[r2SCAN meta-GGA] Cr4MnZnS8 (F-43m): average volume per atom = 18.1 Å3/atom
[r2SCAN+rVV10] InBi3O6 (Ia-3): average volume per atom = 16.0 Å3/atom
[r2SCAN meta-GGA] Cu9In11Se20 (I-4): average volume per atom = 25.4 Å3/atom
[HSE06 hybrid DFT] Ir3Sr2O8 (R-3m): average volume per atom = 14.0 Å3/atom
[r2SCAN meta-GGA] SrCu3Al5 (Cmcm): average volume per atom = 17.7 Å3/atom
[PBE0] Ti4ZnCa23O32 (Cmmm): average volume per atom = 13.8 Å3/atom
[r2SCAN+rVV10] strontium metaniobate (Pm-3): average volume per atom = 13.7 Å3/atom [expt.: SrNb2O6 (P21/c): volume 13.18 Å³/atom (diffraction)]
[r2SCAN meta-GGA] Cu2RhO5 (C2/c): average volume per atom = 10.1 Å3/atom
[r2SCAN meta-GGA] Fe16Hf6Si7 (Fm-3m): average volume per atom = 13.3 Å3/atom
[r2SCAN meta-GGA] CaRh2Si2 (I4/mmm): average volume per atom = 16.6 Å3/atom
[r2SCAN meta-GGA] Zn2SrAs2 (Pnma): average volume per atom = 21.9 Å3/atom
[r2SCAN meta-GGA] Ir3Ge7-type trimolybdenum heptaantimonide: average volume per atom = 22.3 Å3/atom